Simulation summary

Q: What does rigid-ion Morse (force field) give for Sn$_2$TiGeO$_8$ (#2)?
A: The mean atomic volume is 11 Å³ per atom.

Task: estimate the PET-MAD-S 1.6 (machine-learned potential) result for TiZrGeSi$_3$ (#5).
Answer: mean atomic volume 16 Å³ per atom

Q: What does revPBE+D3(BJ) give for CuAu-ordered Ga$_2$AsSb?
A: The mean atomic volume is 26 Å³ per atom.

Q: What does DFT-LDA give for GaIn$_2$PSb$_2$ (#119)?
A: The mean atomic volume is 29 Å³ per atom.

Q: What does DFT (PBEsol) give for Al (#139)?
A: The mean atomic volume is 16 Å³ per atom.
Measurements on Al (Fm-3m) find a volume of 16.41 Å³/atom (diffraction).

Task: estimate the GFN1-xTB (tight binding) result for NbW2ReS8 (Pmm2) (remark: doubtful: it relaxed to a cell whose proportions differ from the given one's by over 8%).
Answer: mean atomic volume 17 Å³ per atom

Q: What does SevenNet-0 (machine-learned potential) give for Th8CdCu3 (P422)?
A: The mean atomic volume is 27 Å³ per atom.

Q: What does r2SCAN meta-GGA give for InNaTe$_2$ (#140)?
A: The mean atomic volume is 32 Å³ per atom.
When it is measured, the volume is 31.53 Å³/atom (diffraction).

Task: estimate the MACE-MPA-0 (machine-learned potential) result for CoCuAl (I4mm).
Answer: mean atomic volume 12 Å³ per atom

Task: estimate the DFT-LDA result for Cd$_3$Br$_5$Cl (#8).
Answer: mean atomic volume 25 Å³ per atom

Q: What does PET-OMat-S+D3(BJ) (machine-learned potential) give for beta-GaS (P63/mmc)?
A: The mean atomic volume is 21 Å³ per atom.
Experiment gives it a volume of 21.57 Å³/atom (diffraction).

Task: estimate the DFT (PBEsol) result for Al$_2$Ga$_3$Sb$_5$ (#44).
Answer: mean atomic volume 29 Å³ per atom